Simulation summary

Task: estimate the r2SCAN result for WNb3 (116) in Cmmm.
Answer: vacuum work function 4.59 eV

Task: estimate the ensemble Monte Carlo (on r2SCAN's valleys corrected by HSE06) result for SrCdSnGeO6 in R3 (bands: hse06, direction: fastest, kelvin: 300, field: 300, length: 50).
Answer: electron peak velocity v_peak 2.44 10⁷ cm/s, electric field to reach 90% of the maximum electron drift velocity 310 kV/cm, electron drift velocity at 300 kV/cm 2.17 10⁷ cm/s, electron ⟨E⟩ at 300 kV/cm 0.244 eV, mean electron velocity over the first 50 nm of travel (E = 300 kV/cm) 2.02 10⁷ cm/s and MC-simulated electron mobility μn along the applied field 190 cm²/(V s)

Q: What does r2SCAN give for Mn3Ta2Si in P63/mmc?
A: The volume per atom is 13.5 A^3/atom.

Q: What does r2SCAN give for Ge7Te8 (311) in Fm-3m?
A: The surface energy σ is 0.20 J/m².

Q: What does r2SCAN+rVV10 give for TiNiBa2O5 in P4/mmm?
A: The shear modulus G is 95 GPa and the elastic modulus (E) is 238 GPa.

Task: estimate the HSE06 result for TaOsZnAl in F-43m.
Answer: total magnetic moment per atom 0.00 μB per atom

Task: estimate the HSE06 result for Cu2GeO3 in Ama2.
Answer: calculated smallest valence-to-conduction band separation at the same k-point 2.43 eV, theoretical density 3.44 g/cm^3 and E_compound − E_competing phases 71 meV per atom

Q: What does r2SCAN give for SiP in P63/mmc?
A: The volume per atom is 21.5 A^3/atom.
As measured, SiP (Cmc21) has a volume of 20.64 Å³/atom (293 K, diffraction).

Task: estimate the derived from AMSET without the carriers' screening of phonons (r2SCAN's bands fitted to HSE06's, with spin-orbit coupling), and from the phonons' Boltzmann equation (r2SCAN+rVV10) result for Pb4SrSe5 in I4/m (temperature: 300).
Answer: figure of merit zT at 600 K and optimal electron doping, with κl scaled from its 300 K value 0.8

Q: What does r2SCAN give for AlN in Pmn21?
A: The static relative permittivity is 8.1.
Measurements on AlN (wurtzite, P63mc) find a static permittivity of 8.8.

Q: What does r2SCAN+U give for NiMg4O5 in R-3m?
A: The E_compound − E_competing phases is 39 meV per atom.

Task: estimate the r2SCAN result for C40 niobium disilicide (11-21) in P6222.
Answer: surface energy σ 2.04 J/m²

Task: estimate the r2SCAN result for Al2Ga2Os4Ge3 (102) in P-4c2 (remark: may be polar).
Answer: surface energy σ 2.08 J/m²

Task: estimate the r2SCAN result for InAgGeTe4 (103) in I-4 (remark: may be polar).
Answer: surface energy σ 0.34 J/m²

Q: What does r2SCAN give for TaZn3La3SrBa4O15 in P63mc?
A: The theoretical density is 6.56 g/cm^3, the E_compound − E_competing phases is 2 meV per atom and the E_coh is 5.79 eV atom⁻¹.

Task: estimate the r2SCAN result for potassium metal in P63/mmc.
Answer: theoretical density 0.85 g/cm^3, E_compound − E_competing phases 0 meV per atom, E_coh 0.85 eV atom⁻¹ and total density of states (TDOS) at EF 0.74 per eV per atom
In experiments on K (Im-3m), the cohesive energy is 21.3 kcal/mol (298 K). In experiments on K (bcc, Im-3m), the density is 0.86 g/cm³.

Q: What does r2SCAN+U give for Ca2La2TaNbV2O12 in Pc?
A: The volume per atom is 12.5 A^3/atom.

Q: What does r2SCAN+rVV10 give for CoSn3F3 in Pm-3m?
A: The ¹¹⁹Sn Mössbauer quadrupole splitting ΔEQ is 5.57 mm/s.

Task: estimate the r2SCAN with the gap of HSE06, with independent particles result for MgCaNaSbTe in P3m1.
Answer: largest principal refractive index at 532 nm 3.33

Task: estimate the r2SCAN+U result for double perovskite TiMnLa2O6.
Answer: phonon mean free path at 50% cumulative lattice thermal conductivity at room temperature (BTE, r2SCAN+U) 43.0 nm, four-phonon scattering fraction for heat-carrying modes at room temperature from the Boltzmann transport equation with r2SCAN+U 5.7 % and lattice heat conductivity per unit linear thermal expansivity λ_lat/α (r2SCAN+U, 300 K) 0.41 MW/m

Q: What does r2SCAN give for YGe3 in Cmcm?
A: The width of the photon-energy interval showing hyperbolic behaviour is 0.00 eV, the chroma C* is 6, the color coordinate L* is 84, the a* (CIE 1976 L*a*b*) is 0.00, the b* (yellowness/blueness) is 6 and the smallest principal value of ħω_p is 2.76 eV.

Task: estimate the r2SCAN+rVV10, from the Fermi surface result for Sn2CsCl6 in Fm-3m.
Answer: mean plasma frequency 2.83 eV

Task: estimate the r2SCAN+U result for CrGeMoO6 in P42nm.
Answer: volume per atom 10.1 A^3/atom

Q: What does r2SCAN give for CdGeSb2Te4I2 in P-3m1?
A: The B0 is 18 GPa.

Q: What does PBEsol give for NbZrC in P4/nmm?
A: The theoretical density is 7.42 g/cm^3, the E_compound − E_competing phases is 66 meV per atom and the total density of states (TDOS) at EF is 0.63 per eV per atom.

Task: estimate the an independent-particle absorption spectrum (r2SCAN+rVV10, shifted to HSE06's gap) result for ZnLu2S4 in P-3m1 (gap: HSE06, wavelength: 589, thickness: 500).
Answer: calculated blueshift of the optical absorption onset from the electronic band gap 1.35 eV, real refractive index (589 nm) 2.54 and birefringence at 589 nm 0.001

Q: What does DD-RSH-CAM with spin-orbit coupling give for Cd2SiTe2Se2 in C2?
A: The calculated minimum direct energy gap less the fundamental gap with the dielectric-dependent range-separated hybrid DD-RSH-CAM is 0.05 eV.

Q: What does r2SCAN give for GaCuGeSiAs2P2 (1-10) in P1 (remark: may be polar)?
A: The surface energy σ is 0.90 J/m².

Q: What does r2SCAN give for SiO2 in P-421m?
A: The volume per atom is 19.5 A^3/atom.
Measurements on SiO2 (P3221) find a volume of 13.03 Å³/atom (diffraction).

Q: What does r2SCAN+rVV10 give for Be2CdTe3 in Cc?
A: The volume per atom is 25.9 A^3/atom.

Q: What does HSEsol give for CuAsTeSe in Pnma?
A: The calculated smallest valence-to-conduction band separation at the same k-point is 1.06 eV, the theoretical density is 6.01 g/cm^3 and the E_compound − E_competing phases is 32 meV per atom.

Task: estimate the r2SCAN result for YF3 in P-3c1.
Answer: lattice thermal conductivity κa at room temperature from r2SCAN BTE calculations 2.03 W/m·K, b-axis κl at room temperature obtained by solving the BTE with the r²SCAN functional 2.03 W/m·K, lattice contribution to the c-axis thermal conductivity at room temperature from Boltzmann transport theory at the r2SCAN level 2.03 W/m·K, Λ at κ_cum/κL = 0.5 (r2SCAN phonon BTE, 300 K) 6.3 nm, lattice contribution to the thermal conductivity at room temperature (directional average, single isotope per element, r2SCAN + BTE) 2.03 W/m·K and 4ph scattering rate Γ_4ph normalised by the total rate for heat-carrying modes at room temperature (BTE with r2SCAN force constants) 13.1 %